alpha-Bi2O3 (P21/c), +1.6% biaxial strain in the (001) plane by r²SCAN => calculated band gap 2.78 eV; vs lab value: unstrained Bi2O3 (P21/c): band gap = 2.8 eV (approximate)
orthorhombic PdSiY$_{2}$ (No. 38) by GGA-PBEsol => formation energy -0.88 eV/atom
orthorhombic AuC$_{4}$CuRb$_{2}$ (No. 47) by MACE-MPA-0 (machine-learned potential) (remark: doubtful: it relaxed to a cell whose proportions differ from the given one's by over 8%; without LO-TO splitting) => highest zone-center phonon frequency 1997 cm-1
orthorhombic Cl$_{3}$Cs$_{2}$Tl (No. 71) by GGA-PBEsol => volume 37.6 Å³/atom
hexagonal AgBaCu (No. 187) by r²SCAN+D3(BJ)-ATM => resistivity times mean free path, ρλ (in the basal plane) 18.75 10⁻¹⁶ Ω m², resistivity times mean free path, ρλ (along c) 30.07 10⁻¹⁶ Ω m²
hexagonal diamond Si (P63/mmc), +1% uniaxial strain along [0001], other dimensions held by WC (remark: without LO-TO splitting) => highest zone-center phonon frequency 506 cm-1; vs lab value: unstrained Si (4-layer polytype, P63/mmc): highest zone-centre phonon = 516 cm⁻¹ (powder, Raman at room temperature)
TaZr3Ga2 (Fmm2) by r²SCAN (remark: doubtful: the average over energy may be far from the value at the Fermi level itself, and can even change the other way) => density of states within about 0.2 eV of the Fermi level 0.686 states/eV per atom
Pb4S3Se (I4/mmm) by PET-MAD-S 1.6 (machine-learned potential) (remark: without LO-TO splitting) => highest zone-center phonon frequency 193 cm-1
hexagonal MnPd$_{5}$ (No. 189) by PET-OMat-S (machine-learned potential) (remark: not the ground state) => bulk modulus 154 GPa
alpha-B (R-3m) by HSE => calculated smallest direct gap 2.510 eV; vs lab value: B (amorphous): smallest direct gap = 1.38 eV (film, from spectral dependence of imaginary permittivity, optical constants)
MnAu4 (I4/m) by PET-OMat-S (machine-learned potential) => formation energy -0.11 eV/atom
tetragonal HgZr$_{5}$ (No. 123) by DFT-LDA => formation energy -0.13 eV/atom
Cd5STe3Se (P1) by r²SCAN => mean electron effective mass 0.10 m_e
tetragonal CdHg$_{2}$Se$_{5}$Zn$_{2}$ (No. 119), ε$_{biax}$ = +1% in the (001) plane by HSE => calculated band gap 0.96 eV
Y2Co4AlGa3 (Amm2) by r²SCAN => lowest optical phonon at the zone centre (negative if imaginary) 60.26 cm⁻¹
monoclinic Mg$_{3}$O$_{4}$Zn (No. 12), at p = 6 GPa by r²SCAN => longest distance from Mg to its first shell of neighbours 2.085 Å, change in volume -3.134 %